Calculated properties

GW (G0W0 from PBE) gives anatase HfO2 (space group I41/amd) a calculated band gap of 6.28 eV. As measured, HfO2 (monoclinic, P21/c) has a band gap of 5.31 eV (powder, 300 K, diffuse reflectance). GW (G0W0 from PBE) gives orthorhombic alumina (space group No. 36) a calculated band gap of 7.11 eV. In the lab, Al2O3 (phase not stated) shows a band gap of 8.7 eV. DFT-PBE predicts that trigonal SnPbSi₂Ge₄ (space group No. 156) (superlattice with a 2 + 2 repeat) has a calculated band gap of 0.00 eV. HSE06@PBE predicts that orthorhombic Na₂TaNbO₆ (sodium tantalum niobium oxide) (space group No. 25) (superlattice with a 2 + 2 repeat) has a calculated band gap of 4.01 eV. SCAN gives tetragonal MoWO₆ (molybdenum tungsten oxide) (space group No. 99) (superlattice with a 1 + 1 repeat) a calculated band gap of 0.48 eV. PBE+D3(BJ) gives a 2D form of molybdenum disulfide (bilayer, 0° twist, S atop S) a calculated band gap of 1.54 eV. HSE06@PBE gives rhombohedral sodium niobate (space group No. 161) a calculated band gap of 4.69 eV. Experiment gives NaNbO3 (Pbcm) a band gap of 3.4 eV (photoconductivity). AM05 gives Nb₂AlC MAX phase a calculated band gap of 0.00 eV. In the lab, it shows a band gap of 0 eV (MAX phase, a metal, no gap). B3LYP predicts that cubic perovskite barium titanate has a calculated band gap of 3.50 eV. When it is measured, the band gap is 3.41 eV (thermal gap from high-temperature equilibrium conductivity (above 600 C), conductivity minimum vs PO2). DFT (LDA) gives tetragonal Ni₆GaGe (nickel gallium germanide) (space group No. 123) (superlattice with a 2 + 2 repeat) a calculated band gap of 0.00 eV. DFT-PBE predicts that trigonal Ta₂NbVC₂ (tantalum niobium vanadium carbide) (space group No. 156) (superlattice with a 2 + 2 repeat) has a calculated band gap of 0.00 eV. GFN1-xTB (tight binding) gives monoclinic Mo₂W₂S₄Se₃Te (space group No. 6) (superlattice with a 2 + 2 repeat) (remark: doubtful: it relaxed to a cell whose proportions differ from the given one's by over 8%) a calculated band gap of 0.68 eV.